Calculated properties

When ZnB12O14(OH)10 (P21/c) is calculated with DFT-PBE, the E_form is -1.9 eV per atom.

In experiments on IrS2 (Pnma), the optical gap is 0.9 eV (300 K, direct). When orthorhombic IrS2 (iridium disulphide) (Pnma, #62) is calculated with RPBE, the calculated band gap is 0.5 eV.

Experimentally, LuPO4 (I41/amd) has a volume of 11.40 Å³/atom (diffraction). We ran HSE06+D3 on zircon-type lutetium(III) phosphate and found that its cell volume per atom is 11 Å³ per atom.

Experimentally, SrGe2 (P-3m1) has a = 4.104, c = 5.165 Å (diffraction). When SrGe2 (P-3m1) is calculated with BEEF-vdW, the a is 4.197 Å and the unit-cell edge length c is 5.219 Å.

Experimentally, Ta4AlC3 (P63/mmc) has a = 3.108, c = 24.057 Å (polycrystal, XRD). When Ta4AlC3 MAX phase is calculated with DFT (r2SCAN), the a is 3.087 Å and the unit-cell edge length c is 24.627 Å.

When Ta2AlC MAX phase (P6_3/mmc, #194) is calculated with DFT (r2SCAN) (remark: the same as without the splitting, since it is a metal in r²SCAN), the highest zone-centre mode frequency (LO/TO splitting included) is 667 cm^-1.

We ran r²SCAN+rVV10 on orthorhombic AgNbO3 (silver metaniobate) (Pbcm, #57) and found that its cohesive energy is 5.82 eV per atom.

In the lab, SnS (Pnma) shows a formation enthalpy of -100 kJ/mol (298 K). When α-SnS (Pnma) is calculated with r²SCAN, corrected for spin-orbit coupling, the E_form is -0.5 eV per atom.

Experimentally, Hg3Se2Br2 (C2/m) has a band gap of 2.22 eV (direct). When Hg3Se2Br2 (C2/m) is calculated with DFT-PBE, the calculated smallest direct band-gap energy Eg,dir is 1.55 eV.

In experiments on MnP4 (P-1), a = 5.861, b = 5.104, c = 5.836 Å (diffraction, on the paper's own axes). We ran DFT-PBE on 2-MnP4 (P-1) and found that its b is 5.836 Å, its unit-cell edge length c is 5.868 Å, its angle between the b and c axes is 107.31 degrees, its lattice angle β is 115.84 degrees and its interaxial angle gamma is 93.76 degrees.

As measured, YCl3 (C2/m) has a volume of 31.05 Å³/atom (diffraction). We ran hybrid DFT (HSE06) on YCl3 (C2/m) and found that its cell volume per atom is 36 Å³ per atom.

As measured, Cs3Sb2I9 (P-3m1) has a = 8.42, c = 10.386 Å. When Cs3Sb2I9 (P-3m1) is calculated with r²SCAN-L, the a is 8.515 Å and the unit-cell edge length c is 10.497 Å.

Experiment gives KMgF3 (Pm-3m) a refractive index of 1.404 (at 632.8 nm). When cubic perovskite potassium trifluoromagnesate is calculated with DFT (LDA) (remark: of the electrons alone, at long wavelengths), the n is 1.47 and the optical anisotropy Δn is 0.000.

When Tl2TeI6 (P21/c) is measured, a = 7.765, b = 8.174, c = 13.756 Å (X-ray powder diffraction, on the paper's own axes). When Tl2TeI6 (P21/c) is calculated with vdW-DF2, the a is 8.175 Å, the b is 8.624 Å, the unit-cell edge length c is 14.264 Å and the lattice angle β is 124.17 degrees.

When NiTa2O6 (P42/mnm) is measured, the volume is 11.33 Å³/atom (diffraction). When tetragonal NiTa2O6 (nickel tantalate) (P4_2/mnm, #136) is calculated with DFT (r2SCAN), the cell volume per atom is 11 Å³ per atom.

We ran BLYP on kyawthuite (bismuth antimonate) and found that its electronic contribution to the dielectric constant is 5.54.

Experiment gives CdSO4 (Pmn21) a formation enthalpy of -935 kJ/mol (298 K). When alpha-cadmium(II) sulfate is calculated with rVV10, the E_form is -1.4 eV per atom.

Experimentally, HfPd3 (P63/mmc) has a volume of 15.57 Å³/atom (diffraction). When D024 HfPd3 (P63/mmc) is calculated with r²SCANh, the cell volume per atom is 16 Å³ per atom.

We ran r²SCAN0 on double perovskite barium magnesium tungstate (Fm-3m, #225) (remark: the highest of several) and found that its longitudinal-optical (LO) phonon frequency at the Brillouin zone center is 729 cm^-1.

Experiment gives YB2 (P6/mmm) a volume of 11.98 Å³/atom (diffraction). We ran DFT-PBE on AlB2-type yttrium diboride and found that its cell volume per atom is 12 Å³ per atom.

When Heusler Ru2HfSn (Fm-3m) is calculated with DFT-PBE, the calculated band gap is 0.0 eV.

Experimentally, PbTe (Fm-3m) has a smallest direct gap of 0.32 eV (rocksalt, 300 K). We ran HSE06+D3 on rock-salt PbTe (Fm-3m) and found that its calculated smallest direct band-gap energy Eg,dir is 1.03 eV.

When CsH2PO4 (P21/m) is measured, a = 7.899, b = 6.325, c = 4.89 Å (200 K, experimental value quoted from Frazer et al., on the paper's own axes). We ran rev-vdW-DF2 on monoclinic CsH2PO4 (caesium dihydrogen phosphate) (P2_1/m, #11) and found that its a is 4.927 Å, its b is 6.263 Å, its unit-cell edge length c is 7.863 Å and its lattice angle β is 108.55 degrees.

Experimentally, PtSb2 (Pa-3) has a smallest direct gap of 0.4 eV. We ran LAK on pyrite-type platinum diantimonide (Pa-3, #205) (at the r²SCAN equilibrium geometry) and found that its calculated smallest direct band-gap energy Eg,dir is 0.29 eV.

We ran r²SCAN+rVV10 on cubic PtCu3 (Pm-3m, #221) and found that its cell volume per atom is 12 Å³ per atom.

We ran vdW-DF-cx on 3R-zirconium(II) chloride and found that its calculated band gap is 0.8 eV.

We ran G₀W₀@PBE on marcasite ruthenium diphosphide (at the r²SCAN equilibrium geometry) and found that its calculated smallest direct band-gap energy Eg,dir is 1.30 eV.

When Bi2Hg3S2Cl8 (C2/m) is measured, the band gap is 3.26 eV (optical measurement). We ran r²SCANh on monoclinic Bi2Hg3S2Cl8 (C2/m, #12) and found that its calculated smallest direct band-gap energy Eg,dir is 4.03 eV.

We ran RPA on alpha-TiPt (at the r²SCAN equilibrium geometry) (remark: from hcp Ti) and found that its E_form is -1.0 eV per atom.

When RhAl (Pm-3m) is measured, the formation enthalpy is -212.7 kJ/mol (powder, direct synthesis calorimetry). We ran vdW-DF3-opt2 on B2 rhodium aluminide (Pm-3m, #221) and found that its E_form is -1.1 eV per atom.

Experimentally, LiB3O5 (Pna21) has a band gap of 7.75 eV (298 K, direct). When LBO (LBO) (Pna2_1, #33) (at the r²SCAN equilibrium geometry) is calculated with r²SCANh, the calculated smallest direct band-gap energy Eg,dir is 8.08 eV.

We ran DFT-PBE on calomel (dimercury dichloride) (remark: the highest polar mode's) and found that its long-wavelength transverse optical (TO) phonon frequency is 240 cm^-1.